Computed values

We ran LAK on SnIn2Bi3Au3 [No. 156] (+3% (0001) biaxial strain) and found that its density of electronic states g(E) within roughly 0.2 eV on either side of the Fermi level is 0.405 states/eV per atom. We ran MACE-MPA-0 (machine-learned potential) on SnAuIn3 [No. 8] ([010] axis strained uniaxially by -2%) (remark: doubtful: it relaxed to a cell whose proportions differ from the given one's by over 8%) and found that its strain energy per atom is 0.320 meV/atom and its axial stress under uniaxial loading (tensile positive) is -0.184 GPa. We ran GGA-PBEsol on WMoO6 [Pmm2] and found that its V/N is 13.9 Å³/atom. We ran SCAN on cubic ScN and found that its calculated bandgap energy is 0.31 eV. Experimentally, it has a band gap of 0.9 eV. We ran MACE-MPA-0 (machine-learned potential) on InCdScO4 [No. 74] (uniaxial strain ∥ [100]: +3%, transverse dimensions constant) and found that its strain energy per atom is 8.056 meV/atom and its axial stress under uniaxial loading (tensile positive) is 6.008 GPa. When rock-salt NaF (at 9 GPa) is calculated with HSE, the calculated minimum direct band gap is 9.476 eV. Experimentally, NaF (Fm-3m) at ambient pressure has a band gap of 11.5 eV. When HfNb2N3 [P2/m] (at 15 GPa) is calculated with r²SCAN, the lattice parameter a is 5.395 Å, the b lattice parameter is 3.093 Å, the lattice parameter c is 7.567 Å, the crystal density is 10.69 g cm⁻³, the mean nearest-neighbour distance is 2.171 Å and the d_min(Hf–first shell) is 2.161 Å. When NaInS2 [R-3m] (+1% biaxial strain in the (0001) plane) is calculated with LDA, the strain energy per atom is 1.416 meV/atom and the average of the two in-plane principal stresses (tension taken as positive) is 1.312 GPa. When ReSn3S8 [No. 187] (in the unit cell of Mo3ReS8) is calculated with WC (remark: doubtful), the largest atomic spin magnetic moment is 0.000 Bohr magnetons. We ran BLYP on MnFeIrNi5 [Pmm2] and found that its magnetic moment per atom is 1.05 Bohr magnetons per atom. When V2O3 [No. 62] is calculated with SevenNet-0 (machine-learned potential), the V/N is 9.9 Å³/atom. Experimentally, V2O3 (R-3c) has a volume of 9.91 Å³/atom (diffraction). We ran GGA-PBEsol on AlGaIn2O6 [No. 146] and found that its V/N is 10.8 Å³/atom.